Formula	Space group	Case	Functional	Remark	Maximum zone-center phonon frequency (no LO-TO splitting) [cm^-1]	observed
hexagonal MoP	-	-2.4% strain along [0001], no Poisson relaxation	PBEsol	without LO-TO splitting	432	unstrained MoP (P-6m2): highest zone-centre phonon 409 cm⁻¹ (single crystal, Raman at room temperature)
Cu2S4W	-	two-dimensional (2D) nanosheet, isotropic in-plane strain of +4%	PBEsol	without LO-TO splitting	453	-
Al2BN3	-	sheet, +2% biaxial strain in its plane	r2SCAN	without LO-TO splitting	1036	-
orthorhombic GaN4Sc3	Pmm2, #25	P = 4 GPa	PBE	without LO-TO splitting	662	-
trigonal AlGaN2	P3m1, #156	-	LDA	without LO-TO splitting	716	-
trigonal BaCaMgO8Sn2Sr	P3m1, #156	-	MACE-MPA-0 (machine-learned potential)	without LO-TO splitting	737	-
Pb2SSe	-	two-dimensional (2D) nanosheet	PBEsol	without LO-TO splitting	244	-
S2Sn	-	two-dimensional (2D) nanosheet, isotropic in-plane strain of +3%	LDA	without LO-TO splitting	339	-
LuAuSn	F-43m	at 1 GPa	PBE	without LO-TO splitting	138	-
rhombohedral Au4MgS6	R-3m, #166	-	PET-MAD-S 1.6 (machine-learned potential)	without LO-TO splitting	339	-
EuZnS2	R-3m	-	MACE-MPA-0 (machine-learned potential)	without LO-TO splitting	263	-
orthorhombic NiSi	Pmmn, #59	-1.5% strain applied along the [100] axis	r2SCAN	without LO-TO splitting	419	NiSi (Pnma): highest zone-centre phonon 398 cm⁻¹ (film, Raman scattering at room temperature)
rhombohedral GeSi3	R3m, #160	-	SevenNet-l3i5 (machine-learned potential)	without LO-TO splitting	439	Si0.75Ge0.25 (diamond-type random alloy, Fd-3m): highest zone-centre phonon 502 cm⁻¹ (film, 300 K, Raman scattering)
hexagonal KPZn	P6_3/mmc, #194	+2% (0001) biaxial strain, out-of-plane dimension fixed	PBE+D4	without LO-TO splitting	305	-
orthorhombic MoW	Cmmm, #65	+1.5% strain applied along the [001] axis	PBE	without LO-TO splitting	233	-
monoclinic Al6AsP4Sb	Pm, #6	-	GFN1-xTB (tight binding)	without LO-TO splitting	424	-